DFT results

DFT (LDA) run on BiSbTe3 [C2/m], sheet, 1 layer finished: E_vac − E_VBM = 5.38 eV
PBE+D3(BJ) run on Y2Se3 [R-3m] finished: computed minimum direct energy gap = 2.138 eV
DFT-PBEsol run on LuSc2N3 (10-10) surface [P-3m1], film thickness 8.4 Å finished: electronic DOS in a window of about ±0.2 eV centered on the Fermi energy = 0.290 states/eV per atom
DFT-PBE run on ordered TiGe0.5Si1.5 [P2/c] finished: electronic DOS in a window of about ±0.4 eV centered on the Fermi energy = 0.356 states/eV per atom
DFT-PBEsol run on Zn2CdSn3O6 [Cm] finished: CBM effective mass = 0.20 mₑ
MACE-MPA-0 (machine-learned potential) run on KIn3 [Fm-3m], (110) surface, 5.4 Å film finished: surface energy γ = 0.12 J/m²
DFT-PBE run on ordered Hf0.5Ti0.5Si2 [F222] finished: volume per atom = 15.3 A^3/atom
DFT-PBEsol run on Ti2N2O [Cc] finished: bulk modulus = 232 GPa
MACE-MPA-0 (machine-learned potential) run on ordered In0.6Al0.4P [Imm2], V_Al^0 center, 30-atom host supercell, chemical potentials taken from the elemental phases finished: E_f = 3.79 eV
DFT-PBE run on elpasolite Cs2AgInCl6 (remark: doubtful) finished: static dielectric constant κ = 11.3
DFT-PBEsol run on InScO3 [R3c] finished: lattice parameter a = 5.402 Å, cell length c = 14.42 Å, ρ = 5.682 g/cm^3, average nearest-neighbour interatomic distance = 2.071 Å, minimum nearest-neighbour distance = 2.057 Å
PBEsol+D3 run on CdAlGaSe4 [I-4] finished: volume per atom = 24.4 A^3/atom
DFT-PBE run on Zn3SSe2 [P6_3mc], I_Se center (site 1 of 2), with 25% iodine (remark: doubtful) finished: net magnetic moment of the simulation cell (spin only) = 0.469 μ_B, largest on-site spin moment = 0.114 μ_B
BLYP run on spinel CdCr2S4 [Fd-3m] finished: largest on-site spin moment = 3.050 μ_B [lab value: ordered moment 3 μB (normal cubic spinel, single crystal, for Cr, 2 K, SQUID magnetometry)]
r2SCAN+D3(BJ) run on SnPt2Se6 [P-3m1], Cl_Se center (site 1 of 3), 1 in every 24 substituted finished: substitutional energy = 0.50 eV
DFT-r2SCAN run on Fe3Ni2 (110) surface [I4/mmm], film thickness 5.3 Å finished: work function = 4.51 eV
DFT-r2SCAN run on Y2ScInGa2N6 [Cm] finished: ρ = 6.335 g/cm^3, average nearest-neighbour interatomic distance = 2.164 Å, lattice parameter a = 16.59 Å, lattice parameter b = 3.231 Å, cell length c = 5.764 Å, angle between the a and c axes of the conventional cell = 107.9 °
DFT-PBEsol run on Sn3GeSi2N8 [Pm] finished: volume per atom = 13.4 A^3/atom
DFT-PBEsol run on RuVO4 [Cmmm], (010) surface, 13.1 Å film finished: work function = 6.39 eV
DFT-r2SCAN run on WC (11-20) surface [P6_3mc], film thickness 9.4 Å finished: electronic DOS in a window of about ±0.2 eV centered on the Fermi energy = 0.431 states/eV per atom
PBE+D3(BJ) run on Sn3S5Se [P3m1], Bi substituting for S (site 2 of 5), 1 in 20 finished: lattice parameter a = 3.705 Å, cell length c = 17.81 Å, mean distance between the dopant and its 3 nearest neighbours = 3.043 Å, change in average atomic volume = 1.599 %
DFT-PBE run on O3-type NaCrS2 (11-20) surface [R-3m], film thickness 5.3 Å finished: largest on-site spin moment = 2.966 μ_B
DFT-PBEsol run on IrCoCuAl3 [P4mm], V_Cu^0 center, 24-atom host supercell, chemical potentials taken from the elemental phases finished: E_f = 0.56 eV
PBE+D3(BJ) run on NbOBrI [C2], two-dimensional crystal, thickness of 2 layers finished: computed band gap = 0.83 eV
rev-vdW-DF2 run on GeSb2Se4 [R3m], two-dimensional crystal, 1 monolayer (remark: doubtful) finished: E_vac − E_VBM = 5.81 eV
DFT-PBEsol run on ZnSn2O5 [Cmcm], (001) surface, 15.4 Å film finished: E_vac − E_VBM = 6.49 eV
DFT (LDA) run on Al2Cu (110) surface [Immm], film thickness 9.0 Å finished: electronic DOS in a window of about ±0.2 eV centered on the Fermi energy = 0.322 states/eV per atom
HSE06@PBE run on ordered Ga0.5Al0.5N (010) surface [Cm], film thickness 4.8 Å finished: computed band gap = 2.74 eV
DFT-PBE run on Hf2Zr2CN3 (11-20) surface [R3m], film thickness 8.1 Å finished: computed band gap = 0.00 eV
DFT-PBEsol run on dhcp Al (0001) surface, film thickness 4.7 Å (remark: doubtful) finished: electronic DOS in a window of about ±0.2 eV centered on the Fermi energy = 0.468 states/eV per atom
HSE06@PBE run on PbSb2O6-type CaSb2O6 [P-31m], (11-20) surface, 10.5 Å film finished: E_vac − E_VBM = 8.55 eV
DFT (LDA) run on CaB6 (110) surface [Pm-3m], film thickness 14.6 Å finished: computed band gap = 0.00 eV [lab value: bulk CaB6 (cubic hexaboride, Pm-3m): band gap 1.15 eV (single crystal, ARPES combined with RIXS and x-ray absorption)]